Calculated properties

PET-MAD-S 1.6 (machine-learned potential) gives Ti₄AlN₃ MAX phase (+2% biaxial strain in (0001), no Poisson relaxation) a lowest zone-centre optic mode frequency (negative when imaginary) of 68.18 cm-1.
DFT-PBEsol predicts that MnGe3S2Se2 (Imm2) has a magnetic moment per atom of 0.62 Bohr magnetons per atom.
MACE-MPA-0 (machine-learned potential) predicts that B3 zinc oxide has a Voigt–Reuss–Hill shear modulus of 41.39 GPa, an aggregate Young's modulus Y (VRH) of 112.2 GPa, an elastic stiffness coefficient c11 of 157.7 GPa, an elastic stiffness coefficient c12 of 115.2 GPa and an elastic stiffness coefficient c44 of 64.56 GPa. When ZnO (P63mc) is measured, the shear modulus is 44.3 GPa and the Young's modulus is 123 GPa (298 K, isotropic average from single-crystal elastic constants).
DFT-PBEsol gives B1 potassium iodide (under uniaxial strain of -0.5% in the [110] direction) a theoretical direct band gap of 3.852 eV. Measurements on unstrained KI (Fm-3m) find a band gap of 6.34 eV.
revPBE predicts that LaSc₂In₂N₅ (R3m) has a directionally averaged hole effective mass (harmonic mean) of 0.610 m0.
DFT-PBE predicts that In₃Ga₂P₄As (Imm2) (remark: doubtful: it includes the strain energy of another functional's geometry) has an E_f of -0.26 eV/atom.
DFT (LDA) gives BaCaNb₂O₆ (P4/mmm) (remark: doubtful: it includes the strain energy of another functional's geometry) an E_f of -3.25 eV/atom.
PBE+U gives CdCrB₃O₇ (Cmme) a magnetic moment per atom of 0.00 Bohr magnetons per atom.
PET-OMat-S (machine-learned potential) predicts that ordered CdSe₀.₂Te₀.₈ (R3m) has a lowest zone-centre optic mode frequency (negative when imaginary) of 20.94 cm-1.
DFT-PBE predicts that hexagonal WO3 (P6/mmm) has an elastic stiffness coefficient c33 of 568.9 GPa and an elastic stiffness coefficient c44 of 61.34 GPa.
PBE+D3(BJ) gives tin(IV) fluoride (I4/mmm) a lowest zone-centre optic mode frequency (negative when imaginary) of 132.0 cm-1, a relative permittivity εr (electronic contribution, averaged over directions) of 2.450, a directionally averaged long-wavelength refractive index of 1.565 and a birefringence (ne − no) of -0.008.
DFT-PBEsol gives Tl₂SnGeCl₆ (Pm) (remark: doubtful) a directionally averaged hole effective mass (harmonic mean) of 0.892 m0.
DFT-PBEsol predicts that ilmenite (TiFeO₃) (under uniaxial strain of +1% in the [0001] direction) has a mean density of states in a window of roughly ±0.2 eV centred on EF of 0.396 states/eV per atom, a degree of spin polarisation around EF of -100 %, a maximum local spin moment of 3.353 Bohr magnetons, a ΔE vs. the undeformed cell of 0.649 meV atom⁻¹ and a σ_uniaxial (tensile > 0) of 2.009 GPa. In the lab, unstrained TiFeO3 (R-3) shows an ordered moment of 4 μB (for Fe, approximate, neutron diffraction).
vdW-DF-C09 gives 1T-SnSe2 (P-3m1) a mean atomic volume of 25.4 Å³ per atom. As measured, it has a volume of 25.74 Å³/atom (diffraction).
r2SCAN+rVV10 gives hexagonal Na3P (P63/mmc) a mean atomic volume of 22.6 Å³ per atom. In experiments on it, the volume is 23.32 Å³/atom (165 K, diffraction).
DFT (LDA) gives In₄BP₄As (Imm2) a lowest zone-centre optic mode frequency (negative when imaginary) of 40.26 cm-1.
DFT-r2SCAN predicts that Hf₃NbS₈ (Pm-3m) (at 4.5 GPa) has a theoretical energy gap of 0.00 eV.
PBE+U predicts that Ag₂MnSi₂O₆ (Fdd2) has a mean atomic volume of 14.5 Å³ per atom.
DFT (LDA) gives WMoSe₃Te (P3m1) (under uniaxial strain of -1.5% in the [11-20] direction) (remark: doubtful) an electron effective mass m* of 0.51 m0.
GFN1-xTB (tight binding) gives silver iodide-IV (+3% biaxial strain in (001), no Poisson relaxation) (remark: doubtful: it relaxed to a cell whose proportions differ from the given one's by over 8%; without LO-TO splitting) a highest optical phonon frequency at Γ of 130 cm-1. As measured, AgI (P63mc) has a highest zone-centre phonon of 112 cm⁻¹ (nanostructure, Raman scattering).
DFT-r2SCAN predicts that ordered Si₀.₂₅Ge₀.₇₅O₂ (C2) (under uniaxial strain of +2% in the [100] direction) has an electron effective mass m* of 0.50 m0.
r2SCAN+rVV10 predicts that GeSi2C2Sn (Imm2) has a mean density of states in a window of roughly ±0.2 eV centred on EF of 0.232 states/eV per atom.
HSE06@PBE predicts that Si₃ZrO₈ (Cmmm) has a theoretical direct band gap of 3.354 eV.
HSE06@PBE predicts that TaSbO₅ (Pm) (-0.8% equibiaxial strain in (100)) has a theoretical energy gap of 3.43 eV.